Calculated properties

Q: What does r²SCAN give for TiGeO4 (#82)?
A: The E_f is -2.46 eV per atom.

Q: What does GLLB-SC give for Zr2HfS5Te (#1) (+2% biaxial strain in the (001) plane) (remark: doubtful)?
A: The conduction-band effective mass is 0.78 m_0.

Q: What does PET-OMat-S (machine-learned potential) give for Al2NiCo (#51) (+2% biaxial strain in the (010) plane)?
A: The average volume per atom is 12.1 Å3/atom.

Task: estimate the LDA result for C8H5ClN4 (#2).
Answer: directional harmonic mean hole mass ⟨1/mh*⟩⁻¹ 2.080 m_0

Q: What does GGA-PBEsol give for α-SrSiO3 (C2/c) (+2.4% uniaxial strain along [010], other dimensions held)?
A: The strain energy per atom is 2.492 meV per atom and the uniaxial stress (+ tensile, − compressive) is 2.522 GPa.

Task: estimate the vdW-DF2 result for MoSe2 (C2/m) (+2.25% biaxial strain in the (100) plane).
Answer: average volume per atom 24.1 Å3/atom

Task: estimate the optPBE-vdW result for Cu4Al3 (#139) (+1% uniaxial strain along [001]).
Answer: near-Fermi-level density of states (DOS, window half-width ≈ 0.2 eV) 0.199 states/eV per atom

Q: What does revTPSS give for Mo2TiSi2C5 (#156)?
A: The near-Fermi-level density of states (DOS, window half-width ≈ 0.2 eV) is 0.433 states/eV per atom.

Task: estimate the BEEF-vdW result for Sr4Au3Sb (I4/mmm).
Answer: average volume per atom 30.7 Å3/atom

Q: What does PET-MAD-S 1.6 (machine-learned potential) give for MoTaTi2C3 (#1)?
A: The average volume per atom is 11.8 Å3/atom.

Q: What does GGA-PBEsol give for PbHgCu2S3Se (#8)?
A: The near-Fermi-level density of states (DOS, window half-width ≈ 0.2 eV) is 0.285 states/eV per atom.

Task: estimate the r²SCAN result for Ti3TaC2Si2 (#25) (remark: doubtful: the average over energy may be far from the value at the Fermi level itself, and can even change the other way).
Answer: near-Fermi-level density of states (DOS, window half-width ≈ 0.2 eV) 0.508 states/eV per atom

Task: estimate the r2SCAN+D3(BJ) result for As2S3 (Pnma).
Answer: volumetric mass density 3.747 g/cm^3, average nearest-neighbour interatomic distance 2.278 angstrom, lattice parameter a 11.16 angstrom, b-axis length 3.530 angstrom, lattice parameter c 11.07 angstrom and average distance from the As site to its first coordination shell 2.442 angstrom
Experimentally, As2S3 (auripigment (orpiment), P21/c) has a density of 3.49 g/cm³.

Q: What does revTPSS give for Ti3Si (Fm-3m)?
A: The theoretical band gap is 0.00 eV.

Task: estimate the HSE06@PBE result for ZrHfO4 (#115) (+1.2% biaxial strain in the (001) plane).
Answer: theoretical minimum direct energy gap 6.169 eV

Q: What does PET-OMat-S (machine-learned potential) give for Zn2KCsAs2 (#164)?
A: The E_f is -0.45 eV per atom.

Q: What does CHGNet 0.3.0 (machine-learned potential) give for PtNi (#51) (at 6 GPa)?
A: The average volume per atom is 13.0 Å3/atom.

Task: estimate the PBEsol+SOC result for YGdO4 (#8) (on the lattice of LuYO4).
Answer: largest on-site spin moment 6.730 μ_B and magnitude of the largest atomic orbital magnetic moment 0.014 μ_B

Task: estimate the r²SCAN result for Cr3CP (#63) (no spin).
Answer: average volume per atom 10.4 Å3/atom

Task: estimate the r2SCAN+D3(BJ) result for C6H8O2 (#15) (at 8 GPa).
Answer: average volume per atom 6.7 Å3/atom
As measured, C6H8O2 (C2/c) at ambient pressure has a volume of 9.31 Å³/atom (150 K, diffraction).

Q: What does Stillinger-Weber (force field) give for Hg4Te2SSe (#8)?
A: The average volume per atom is 29.9 Å3/atom.

Task: estimate the WC result for Rb2SrCdSb2 (P-4m2).
Answer: average volume per atom 37.3 Å3/atom

Q: What does r²SCAN give for CoBa2B2O6 (#166) (+3.6% biaxial strain in the (0001) plane)?
A: The total magnetic moment per atom is 0.27 μ_B/atom.

Q: What does PET-OMat-S (machine-learned potential) give for Mn4PdAl5 (P4/mmm)?
A: The B0 is 145 GPa.